Calculated properties

r2SCAN+rVV10 run on Sr3Ce2PuAs6 [C2/m] finished: volume = 28 Å³/atom
r2SCAN run on Rb2Pu(BO3)2 [No. 166] finished: volume = 15 Å³/atom
r2SCAN+rVV10 run on Er5Bi3 [No. 62] finished: volume = 28 Å³/atom
r2SCAN run on LiRhO2 [Fd-3m] finished: volume = 10 Å³/atom
r2SCAN run on PtCu2Al6 [No. 71] finished: volume = 16 Å³/atom
r2SCAN run on Sr2Au3ZnAl4 [No. 115] finished: volume = 21 Å³/atom
r2SCAN run on NaAmTiO4 [No. 11] finished: volume = 13 Å³/atom
r2SCAN run on La5Zn4Ga [No. 123] finished: volume = 27 Å³/atom
r2SCAN+U run on Ag5Cu2F12 [No. 8] finished: volume = 13 Å³/atom
r2SCAN run on Hf3TiV8 [No. 8] finished: volume = 16 Å³/atom
r2SCAN run on Nd2Mo4O15 [No. 2] finished: volume = 15 Å³/atom [measured: volume = 15.33 Å³/atom (293 K, diffraction)]
r2SCAN run on AuZr2S4 [No. 227] finished: volume = 22 Å³/atom
r2SCAN run on Pb3Zn3V2TeO14 [P321] finished: volume = 15 Å³/atom [measured: volume = 14.47 Å³/atom (293 K, diffraction)]
r2SCAN+rVV10 run on C11H15AgCl2N2O6S [P21] finished: volume = 10 Å³/atom
r2SCAN+rVV10 run on RbRe2O4F7 [No. 13] finished: volume = 14 Å³/atom
r2SCAN+rVV10 run on Pd2IrTe6 [No. 12] finished: volume = 27 Å³/atom
r2SCAN run on Ca5Al2Sn [No. 140] finished: volume = 31 Å³/atom
r2SCAN run on Hf2FeRh [P4/mmm] finished: volume = 17 Å³/atom
r2SCAN+U run on RbFeTeO6 [No. 149] finished: volume = 16 Å³/atom
r2SCAN run on La2TiVN5 [Cmc21] finished: volume = 14 Å³/atom
r2SCAN run on Mo2NiPt [No. 59] finished: volume = 14 Å³/atom
r2SCAN run on Pb2GaAlS5 [No. 36] finished: volume = 22 Å³/atom
r2SCAN run on HfPdZn2 [No. 216] finished: volume = 16 Å³/atom
r2SCAN run on Hf2Rh2Cu2InAl [P-4m2] finished: volume = 16 Å³/atom
r2SCAN run on BaAu4Ga [No. 12] finished: volume = 22 Å³/atom
r2SCAN+rVV10 run on tin(II) sulfide [No. 70] finished: volume = 25 Å³/atom [measured: SnS (Pnma): volume = 24.31 Å³/atom (diffraction)]
r2SCAN+rVV10 run on RbAlUS4 [P-1] finished: volume = 26 Å³/atom
r2SCAN+U run on La3Al2VO9 [No. 12] finished: volume = 11 Å³/atom
r2SCAN run on Sc5Au2In4 [No. 55] finished: volume = 21 Å³/atom
r2SCAN+rVV10 run on Sr4SnI4 [C2/m] finished: volume = 42 Å³/atom
r2SCAN run on Mg5Au3 [No. 193] finished: volume = 19 Å³/atom
r2SCAN+rVV10 run on LaAgBiSb [P4/nmm] finished: volume = 27 Å³/atom